Computed values

At the GGA-PBEsol level, HfN₄Zr₃ (space group P6̄m2) ((0001) plane strained biaxially by -2.25%) shows a lattice constant a of 3.083 Å, a lattice constant c of 10.99 Å, a density of 9.332 g/cm³, a mean distance to the nearest neighbour of 2.242 Å, a shortest distance from Hf to its first shell of neighbours of 2.229 Å and a longest distance from Hf to its first shell of neighbours of 2.229 Å. At the GGA-PBEsol level, MgN₄Si₂Zn (space group Pc) (+2.4% uniaxial strain parallel to [010]) shows a lattice constant a of 5.006 Å, a lattice constant b of 5.390 Å, a lattice constant c of 8.041 Å, a density of 3.943 g/cm³, a mean distance to the nearest neighbour of 1.828 Å and a shortest distance from N to its first shell of neighbours of 1.744 Å. According to LDA, a nanosheet of AsBi₂Sb₃Se₄Te₅ (uniaxial ε = +2.4% along the shortest lattice translation) has a lattice constant a of 4.188 Å, a lattice constant b of 21.20 Å, a mean distance to the nearest neighbour of 2.873 Å, a height between the outermost atoms of 7.022 Å, a shortest distance from Se to its first shell of neighbours of 2.751 Å and a longest distance from Se to its first shell of neighbours of 3.058 Å. At the r²SCAN level, Al₂GaN₃ (space group C222) ((100) plane strained biaxially by +3%) shows a lattice constant a of 4.264 Å, a lattice constant b of 13.64 Å, a lattice constant c of 4.545 Å, a density of 4.164 g/cm³, a mean distance to the nearest neighbour of 1.917 Å and a shortest distance from N to its first shell of neighbours of 1.905 Å. According to GGA-PBE, Cd₃Mg₃SeTe₅ (space group P3m1) has a lattice constant a of 4.587 Å, a lattice constant c of 22.46 Å, a density of 4.574 g/cm³, a mean distance to the nearest neighbour of 2.792 Å, a shortest distance from Cd to its first shell of neighbours of 2.691 Å and a longest distance from Cd to its first shell of neighbours of 2.868 Å. According to r²SCAN, CuNi₂Sn (space group F4̄3m) (external pressure of 6 GPa) has a lattice constant a of 5.867 Å, a density of 9.855 g/cm³, a mean distance to the nearest neighbour of 2.541 Å, a shortest distance from Ni to its first shell of neighbours of 2.541 Å, a longest distance from Ni to its first shell of neighbours of 2.541 Å and a change in volume of -3.289 %. According to GGA-PBE, Ag₂Cd₉Co₂ (space group Fmm2) has a lattice constant a of 14.01 Å, a lattice constant b of 14.17 Å and a lattice constant c of 10.21 Å. According to GGA-PBEsol, GeN₄SiSn (space group Pm) ((100) plane strained biaxially by -2.4%) has a lattice constant a of 8.194 Å, a lattice constant b of 3.042 Å, a lattice constant c of 7.944 Å, a density of 5.201 g/cm³, a mean distance to the nearest neighbour of 1.804 Å and a shortest distance from Si to its first shell of neighbours of 1.708 Å. At the LDA level, CO₆Si₂ (space group C2) shows a lattice constant a of 7.472 Å, a lattice constant b of 4.802 Å, a lattice constant c of 5.044 Å, a density of 3.013 g/cm³, a mean distance to the nearest neighbour of 1.479 Å and a β of the conventional cell of 91.25 °. At the GGA-PBE level, NbPtRu₅Ta (space group Pmm2) ((001) plane strained biaxially by -2%) shows a lattice constant a of 3.827 Å, a lattice constant b of 3.835 Å, a lattice constant c of 7.967 Å, a density of 13.84 g/cm³, a mean distance to the nearest neighbour of 2.709 Å and a shortest distance from Ru to its first shell of neighbours of 2.709 Å. At the rev-vdW-DF2 level, ReSe₂Te₂W (space group P3m1) shows a lattice constant a of 3.463 Å, a lattice constant c of 26.64 Å, a density of 9.403 g/cm³ and a mean distance to the nearest neighbour of 2.617 Å. According to GGA-PBEsol, HfO₈Zr₃ (space group P4̄m2) ((001) plane strained biaxially by -3%) has a lattice constant a of 3.471 Å, a lattice constant c of 10.49 Å, a density of 7.625 g/cm³, a mean distance to the nearest neighbour of 2.042 Å, a shortest distance from O to its first shell of neighbours of 2.033 Å and a longest distance from O to its first shell of neighbours of 2.046 Å. At the GGA-PBE level, B₂Ca₃Ni₇ (space group R3̄m) shows a lattice constant a of 5.129 Å and a lattice constant c of 21.27 Å. In experiments on B2Ca3Ni7 (R-3m), a = 5.157, c = 21.433 Å (diffraction). At the GGA-PBE level, cubic double perovskite Ba₂BiO₆Ta shows a lattice constant a of 8.675 Å, a density of 7.739 g/cm³, a mean distance to the nearest neighbour of 2.250 Å, a shortest distance from Bi to its first shell of neighbours of 2.335 Å and a longest distance from Bi to its first shell of neighbours of 2.335 Å. At the GGA-PBE level, AlC₂CdZr₄ (space group P6̄m2) shows a lattice constant a of 3.321 Å, a lattice constant c of 14.96 Å, a density of 6.139 g/cm³, a mean distance to the nearest neighbour of 2.502 Å, a shortest distance from Cd to its first shell of neighbours of 3.220 Å and a longest distance from Cd to its first shell of neighbours of 3.321 Å. According to GGA-PBEsol, iron arsenic sulfide (space group P2₁/c) ((100) plane strained biaxially by -2%) has a lattice constant a of 5.693 Å, a lattice constant b of 5.493 Å, a lattice constant c of 5.582 Å, a density of 6.666 g/cm³, a mean distance to the nearest neighbour of 2.200 Å and a shortest distance from As to its first shell of neighbours of 2.315 Å. In experiments on FeAsS (P21/c), a = 5.761, b = 5.684, c = 5.767 Å (single crystal, 298 K, single-crystal X-ray diffraction, on the paper's own axes). In experiments on unstrained FeAsS (arsenopyrite, P21/c), the density is 6.1 g/cm³ (specific gravity).